compound  space group  system  method  remark  computed band gap [eV]  experiment
monoclinic Ge<sub>7</sub>C  Pm, #6  -  HSE06  -  0.00  -
Te2PtS6  C2/m  +0.75% uniaxial strain along [010]  r²SCAN+rVV10  -  0.84  -
monoclinic Co<sub>4</sub>Ni<sub>3</sub>Pt  P2/m, #10  -  PBEsol  -  0.00  -
Ba3Lu2Se6  I4/mmm  -  r²SCAN  -  1.55  -
ε-iron monosilicide  P2<sub>1</sub>3, #198  at a pressure of 4 GPa  PBE0  -  1.95  FeSi (P213) at ambient pressure: band gap = 0.04 eV (approximate, correlated semiconductor, low-temperature gap)
trigonal ScPbIO<sub>6</sub>  P312, #149  -  PBEsol  -  1.69  -
rhombohedral CB<sub>4</sub>Cl<sub>6</sub>O  R3m, #160  -  optB88-vdW  -  4.10  -
BaSrSn2Cl12  R-3m  -  HSE06  -  3.75  -
Hf3WCo2Ge3  Amm2  on the lattice of Ti3WCo2Ge3  HISS  -  0.00  -
C12H4F4Cl2O2  P-1  -  HISS  -  2.79  -
Hf2TiPd2Ni2Sb4  Pm  at 16 GPa  HSE06  -  0.00  -
rhombohedral ZrNb<sub>3</sub>O<sub>6</sub>  R-3, #148  -  evGW0@r²SCAN  -  2.12  -
trigonal InMnVF<sub>6</sub>  P312, #149  -3.6% [11-20] uniaxial strain  GW (G₀W₀@HSE06)  -  5.79  -
orthorhombic tantalum(V) nitride  Cmcm, #63  -  PBEsol  -  1.14  -
α-AgGaO2  R-3m  +1.5% biaxial strain in the (0001) plane  HSE06  -  2.01  unstrained AgGaO2 (R-3m): optical gap = 2.4 eV (powder, optical onset)
trigonal Mo<sub>2</sub>CrTiN<sub>4</sub>  P-3m1, #164  -  r²SCAN+rVV10  -  0.00  -
monoclinic arsenic tritelluride  -  +4.5% shear, axes [001] and [010]  LDA  -  0.31  unstrained As2Te3 (C2/m): band gap = 1.0 eV (298 K)
tetragonal Sc<sub>2</sub>CoAl<sub>4</sub>Ge<sub>2</sub>  I4/mmm, #139  (100)-plane biaxial strain: -3.6%, cell clamped out of plane  HSE06  -  0.00  -
fcc argon  Fm-3m, #225  -  DSH  -  14.73  band gap = 14.16 eV (solid, 4.2 K, exciton absorption series limit)
tetragonal Nb<sub>3</sub>Ni<sub>4</sub>  I4/mmm, #139  ε<sub>biax</sub> = +1.5% in the (110) plane  vdW-DF-cx  -  0.00  -
triclinic C<sub>14</sub>H<sub>12</sub>CoN<sub>2</sub>O<sub>10</sub>  P-1, #2  at a pressure of 8 GPa  mTASK  -  0.00  -
wolframite-type nickel molybdate  -  -0.8% [010] uniaxial strain  PBEsol+U  -  1.84  unstrained NiMoO4 (P2/c): band gap = 1.7 eV (polycrystal, 295 K, optical reflectance edge)
Hf3Zr2N4  C2/m  +1.2% biaxial strain in the (001) plane  r²SCAN  -  0.00  -
MgCd6ZnS8  P-42m  at 1 GPa  evGW0@r²SCAN  -  2.71  -
La2CrAlO6  P4/mmm  -  HSE06  not the ground state  3.38  -
orthorhombic MnPd<sub>4</sub>Cu<sub>3</sub>Ni  Fmm2, #42  at a pressure of 6 GPa  HSE06  -  0.00  -
Cs3RhClF5  Cm  on the lattice of Rb3RhClF5  r²SCAN  -  2.41  -
hexagonal Zr<sub>3</sub>IrCoNiAl<sub>3</sub>  P-6, #174  -  vdW-DF-C09  -  0.00  -
tetragonal Mn<sub>4</sub>FePtNi<sub>4</sub>  P4mm, #99  (001)-plane biaxial strain: +1.6%, cell clamped out of plane  optB88-vdW  -  0.00  -
Pb2CdBeSe4  P3m1  -  r²SCANh  -  1.30  -
monoclinic CsUO<sub>3</sub>Br  P2<sub>1</sub>/m, #11  -  DD-r²SCANH  -  5.00  -
tetragonal Ga<sub>3</sub>B<sub>2</sub>P<sub>2</sub>Sb<sub>3</sub>  I-4m2, #119  -  rMS-RPBEl  -  0.00  -